DFT results

- Al2AgAsSe2 in I-4m2: MS0 volume 24.1 Å³ per atom
- Al4Cu3RhTa4 in Amm2, under 10 GPa: PBEsol density of states within about 0.4 eV of the Fermi level 0.621 states/eV per atom
- Au2Mg2Ba in I4/mmm, uniaxially strained by +1.5% along [001]: HSE03 density of states within about 0.2 eV of the Fermi level 0.395 states/eV per atom
- BaBi2HfO6 in R3: r2SCANh theoretical band gap 3.98 eV
- RbKSrCr2O8 in R3m, +4.5% biaxial strain in the (0001) plane: HSE06 strain normal to the (0001) plane -2.538 %
- PbIBr2 in C2/m: HSE06+D3 theoretical smallest direct gap 1.671 eV
- ZnCd3S2Te2 in Pmm2: PBEsol mean electron effective mass 0.07 electron masses
- NiAg8 in I4/mmm, constrained to the Pt8Ni lattice: WC theoretical band gap 0.00 eV
- C6H8N10O10 in P-1, +0.5% (001) biaxial strain: HSE06+D3 volume 10.1 Å³ per atom [measured: unstrained C6H8N10O10 (P-1): volume 10.11 Å³/atom (173 K, diffraction)]
- CrLi2RbO4 in I-42m, alternating spin-up and spin-down (101) planes: LDA+U (remark: doubtful: it includes the strain energy of another functional's geometry) energy relative to the ferromagnetic start -0.65 meV per Cr atom
- WHfSe4 in P2/m: TASK density of states within about 0.2 eV of the Fermi level 0.496 states/eV per atom
- AlSc3O in Pm-3m, -1.5% (111) biaxial strain: r2SCAN-L volume 16.3 Å³ per atom